Calculated properties

[GGA-PBEsol] FePt2Zn (P4/mmm, tetragonal), -1.2% equibiaxial strain in (001): lattice constant a = 2.736 Å, lattice constant c = 7.265 Å, density = 15.62 g/cm³, mean distance to the nearest neighbour = 2.643 Å, shortest distance from Zn to its first shell of neighbours = 2.674 Å, longest distance from Zn to its first shell of neighbours = 2.736 Å
[DD-r2SCANH] anatase-type zirconium dioxide: computed smallest direct gap = 6.778 eV; vs lab value: ZrO2 (monoclinic, P21/c): smallest direct gap 5.3 eV (electron energy loss spectroscopy)
[v2-sregTM] Hf2VS2Se4 (P-3m1, trigonal), -0.8% [0001] uniaxial strain: computed band gap = 0.0 eV
[AM05] Sr2Rh2GeSi (P4mm, tetragonal): reflectance at 589 nm = 42.72 %, refractive index at 589 nm = 2.100, extinction coefficient at 589 nm = 2.248, refractive index at 193 nm = 1.396, extinction coefficient at 193 nm = 1.401
[r²SCAN] Ag2CdSnSe3Te (Cm, monoclinic) (remark: without LO-TO splitting): top optical phonon = 222 cm-1
[r²SCAN] VMoNi8 (P4/m, tetragonal), -0.8% [100] uniaxial strain: lattice constant c = 3.499 Å, density = 9.277 g/cm³, mean distance to the nearest neighbour = 2.473 Å, shortest distance from Ni to its first shell of neighbours = 2.462 Å, longest distance from Ni to its first shell of neighbours = 2.547 Å, mean transverse strain = 0.307 %
[r²SCAN] TlNiInF6 (P312): density = 5.275 g/cm³, lattice constant a = 5.482 Å, lattice constant c = 5.951 Å
[r2SCAN-L] Ag2CdBr2I2 (P1, triclinic): energy of formation = -0.7 eV/atom
[rSCAN] BaSb2O6 (C2/c) (remark: doubtful: it includes the strain energy of another functional's geometry): energy of formation = -2.1 eV/atom
[GGA-PBEsol] Ga6PAs5 (C2, monoclinic): energy of formation = -0.3 eV/atom
[r²SCAN] Sn3P4 (P-43m, cubic), keeping the Ge3P4 lattice: computed band gap = 0.3 eV
[r²SCAN] Ga3AlPAs3 (Pmm2, orthorhombic), +3% axial strain along [100] at fixed cross-section: energy relative to the unstrained cell = 8.639 meV/atom, uniaxial stress, positive in tension = 4.155 GPa
[r2SCAN0] C10H14O4Pt (P-1), +1% biaxial strain in the (001) plane: computed band gap = 4.5 eV
[MACE-MPA-0 (machine-learned potential)] NaBiTa2O6 (Fm-3m, cubic) (remark: without LO-TO splitting): top optical phonon = 794 cm-1
[DFT-LDA] Co3BiO8 (R-3m), at 20 GPa: computed band gap = 0.0 eV
[vdW-DF2] Rh2MnIn (P4/mmm, tetragonal): net moment = 1.1 μB/atom
[rVV10] YRu3AlSn (P6/mmm, hexagonal) (remark: doubtful: it includes the strain energy of another functional's geometry): energy relative to the P-6m2 order = -3.209 meV/atom
[GGA-PBEsol] MgZrPdCd (F-43m, cubic): bulk modulus = 109 GPa
[r2SCAN0] Pb3SeTe2 (Immm, orthorhombic): volume = 33 Å³/atom
[vdW-DF-cx] SrCoCuZn (R3m): density of states within about 0.2 eV of the Fermi level = 0.923 states/eV per atom, mean Fermi velocity = 2.470 10⁵ m/s, spin polarisation near the Fermi level = -32.36 %, largest spin moment on one atom = 0.569 μB
[DFT-LDA] NbPt (P4/nmm) (remark: doubtful: it includes the strain energy of another functional's geometry): energy of formation = -0.5 eV/atom
[r²SCAN] CdCrF6 (R-3, rhombohedral), keeping the CdMoF6 lattice: largest spin moment on one atom = 1.734 μB
[GGA-PBEsol] InPbSb (P63mc), +1.5% biaxial strain in the (0001) plane: computed band gap = 0.0 eV
[r²SCAN] CoFe6 (R-3m), on the lattice of CoCu6: density of states within about 0.2 eV of the Fermi level = 0.797 states/eV per atom, spin polarisation near the Fermi level = -68.31 %, largest spin moment on one atom = 2.762 μB
[MACE-MPA-0 (machine-learned potential)] SrSnTi2O6 (R3) (remark: doubtful: it relaxed to a cell whose proportions differ from the given one's by over 8%; without LO-TO splitting): top optical phonon = 644 cm-1
[revTPSS] WCrO6 (P4/nmm, tetragonal): density of states within about 0.4 eV of the Fermi level = 0.122 states/eV per atom
[r²SCAN] AgHfNbC (P2/m, monoclinic): energy of formation = -0.5 eV/atom
[r²SCAN] CoIr3Ge2 (P-6m2), at 4 GPa: change in volume = -1.473 %
[rev-vdW-DF2] PtSCl2 (P-1): computed band gap = 1.6 eV
[r2SCAN+D4] C6H4Br2S (P2_1/c, monoclinic): computed smallest direct gap = 2.936 eV
[PET-MAD-S 1.6 (machine-learned potential)] Na3AlF6 (sodium aluminum fluoride) (I4/mmm, tetragonal): lowest optical phonon at the zone centre (negative if imaginary) = -136.0 cm⁻¹
[MS-B86bl] Ir4Co5Ni (P-6m2, hexagonal) (remark: doubtful: it includes the strain energy of another functional's geometry): energy of formation = 0.1 eV/atom